Computed values

Ho6NpO12 [R-3] | DFT-r2SCAN | shear modulus: 66 GPa | E-modulus: 173 GPa
BN2Ti4 [Cmcm, no. 63] | DFT-r2SCAN | V/N: 11.0 A^3/atom
A15 AuTa3 (3 2 1) surface | DFT-r2SCAN | surface energy: 2.54 J m⁻²
N2V3 (11-23) surface [R-3c, no. 167] | DFT-r2SCAN | surface energy: 2.23 J m⁻²
Ir2Si [Pnma, no. 62] | DFT (LDA) | shear modulus: 124 GPa | E-modulus: 329 GPa
CaLa4N4 [I4/m], (101) surface | DFT-r2SCAN | electron work function: 2.47 eV
As3Ba3In (1 0 2) surface [Pnma, no. 62] | r2SCAN+rVV10 | surface energy: 0.61 J m⁻²
BeCa2P2 [Cmc21, no. 36] | DFT-HSE06 | calculated band gap E_g: 0.44 eV
rock-salt InSb [Fm-3m], (311) surface | r2SCAN+rVV10 | surface energy: 0.61 J m⁻²
IrLaNSi [P4/nmm, no. 129] | DFT-r2SCAN | shear modulus: 94 GPa | E-modulus: 240 GPa
Hf5N4Sc (1 1 -2) surface [C2/m, no. 12] | DFT-r2SCAN | surface energy: 1.68 J m⁻²
Ge3LiSbTe5 [R3m, no. 160] | r2SCAN+rVV10 | mass density: 5.96 g/cc | energy above the convex hull of competing phases: 33 meV/atom | cohesive energy of the solid: 3.11 eV/atom
B4Ba4CaO28Si8Sn (1 1 0) surface [Fmm2, no. 42] | DFT-r2SCAN | surface energy: 1.26 J m⁻²
Li2S4SiZn [Pc, no. 7] | r2SCAN+rVV10 | magnetic moment: 0.00 μB per atom
CdLaO (1 0 3) surface [P4/nmm, no. 129] | DFT-r2SCAN | electron work function: 2.86 eV
Pd5Sb2 [P63cm, no. 185], non-spin-polarized | DFT-r2SCAN | mass density: 10.29 g/cc | cohesive energy of the solid: 3.99 eV/atom | DOS at the Fermi level: 0.488 per eV per atom; vs measured: Pd5Sb2 (stibiopalladinite, P63cm): density = 10.8 g/cm³ (calculated from X-ray cell)
C3Nb2Ti2 (10-17) surface [R-3m, no. 166] | the study of adsorption in HSE06 (starting from r2SCAN's structures) | energy of chlorine adsorption with the Heyd–Scuseria–Ernzerhof (HSE06) functional: -2.895 eV
As2Se3 [R-3m] | rev-vdW-DF2 | V/N: 23.2 A^3/atom; vs measured: As2Se3 (P21/c): volume = 25.62 Å³/atom (diffraction)
Ni2N (dinickel nitride) [Pnnm, no. 58] | DFT-r2SCAN | ΔE_f: 0.20 eV/atom
Hf3NZn [Cmcm, no. 63], native Zn interstitial (Zn_i) | DFT-r2SCAN | binding energy of a single interstitial Zn atom: -2.83 eV | voltage for inserting one zinc atom: -1.41 V | partial atomic volume of a single added Zn atom: 18.3 Å^3 | total magnetic moment of the cell with one extra Zn atom relative to the pristine cell: 0.00 μB
NiAs-type CuSn (11-22) surface [P63/mmc, no. 194] | DFT-r2SCAN | r2SCAN-calculated hydrogen adsorption energy ΔE_H: 0.091 eV
Ag24O32RuSb7 [P1, no. 1] | DFT-r2SCAN | shear modulus: 21 GPa | E-modulus: 58 GPa
Ag8F28Ga4Mg3Rh [P1, no. 1] | DFT-r2SCAN | ΔE_f: -2.38 eV/atom
AgBr3Pb [Cmcm, no. 63] | DFT-HSE06 | calculated band gap E_g: 2.95 eV
C3PbTi4 [P63/mmc, no. 194] | DFT-r2SCAN | mass density: 7.06 g/cc | energy above the convex hull of competing phases: 9 meV/atom | cohesive energy of the solid: 6.40 eV/atom | DOS at the Fermi level: 0.32 per eV per atom
Ca12Al14O33 [I-4], (130) surface | DFT-r2SCAN | surface energy: 1.19 J m⁻²
CaZrV2O8 [I-4] | DFT-r2SCAN | mass density: 4.46 g/cc | energy above the convex hull of competing phases: 19 meV/atom | cohesive energy of the solid: 6.37 eV/atom
CsLaCdSe3 [Cmcm] | DFT-HSE06 | calculated minimum direct band gap: 3.01 eV | bandgap calculated with spin–orbit coupling (SOC): 2.89 eV | mass density: 4.91 g/cc | energy above the convex hull of competing phases: -11 meV/atom
F9MoOSb [P21/c, no. 14] | r2SCAN+rVV10 | mass density: 3.96 g/cc | energy above the convex hull of competing phases: -8 meV/atom | cohesive energy of the solid: 4.18 eV/atom
Cd3HgTe4 [I-42m, no. 121], N interstitial (N_i) | r2SCAN+rVV10 | binding energy of a single interstitial N atom: -3.46 eV | partial atomic volume of a single added N atom: 7.3 Å^3 | total magnetic moment of the cell with one extra N atom relative to the pristine cell: 1 μB
Co4Ge7Ti4 [I4/mmm, no. 139] | DFT-PBEsol | mass density: 7.65 g/cc | energy above the convex hull of competing phases: -13 meV/atom | DOS at the Fermi level: 0.61 per eV per atom
Mg3HgTe4 [P-43m], neutral Mg vacancy | r2SCAN+rVV10 | change in net spin moment caused by a single vacancy: 0.00 μB